First-principles data

Be3ZnSe4 (space group P-43m), at 5 GPa | optB88-vdW (remark: without LO-TO splitting) | maximum zone-center phonon frequency (no LO-TO splitting) 574 cm^-1
hexagonal LaAlO3 (lanthanum aluminum oxide) (space group P63/mmc, #194) | r2SCAN meta-GGA (remark: without LO-TO splitting) | maximum zone-center phonon frequency (no LO-TO splitting) 917 cm^-1
tetragonal KHI2 (space group I4/mcm, #140), biaxial ε∥ = +1.5%, (001) plane | DFT (PBEsol) (remark: without LO-TO splitting) | maximum zone-center phonon frequency (no LO-TO splitting) 877 cm^-1
cubic Sc2IrGa intermetallic (space group Fm-3m, #225) | DFT (PBEsol) (remark: without LO-TO splitting) | maximum zone-center phonon frequency (no LO-TO splitting) 253 cm^-1
orthorhombic Ta2Al3Pb intermetallic (space group Fmmm, #69) | HSE06 hybrid DFT (remark: without LO-TO splitting) | maximum zone-center phonon frequency (no LO-TO splitting) 364 cm^-1
tetragonal NbAs (niobium arsenide) (space group I41md, #109), under +3.6% shear between [100] and [001] | N12 (remark: without LO-TO splitting) | maximum zone-center phonon frequency (no LO-TO splitting) 291 cm^-1; vs experiment: unstrained NbAs (body-centred tetragonal, non-centrosymmetric (C4v), I41md): highest zone-centre phonon 275 cm⁻¹ (single crystal, 300 K, Raman spectroscopy)
trigonal Cs2PdF6 (cesium palladium fluoride) (space group P-3m1, #164) | r2SCAN+D3(BJ)-ATM (remark: without LO-TO splitting) | maximum zone-center phonon frequency (no LO-TO splitting) 577 cm^-1
orthorhombic MgAgZn2 intermetallic (space group Cmmm, #65) | DFT (PBEsol) (remark: without LO-TO splitting) | maximum zone-center phonon frequency (no LO-TO splitting) 278 cm^-1